Within vdW-DF, cubic mercuric fluoride (HgF2) [Fm-3m] is found to have an average volume per atom of 16 Å³/atom. In experiments on HgF2 (Fm-3m), the volume is 14.17 Å³/atom (diffraction).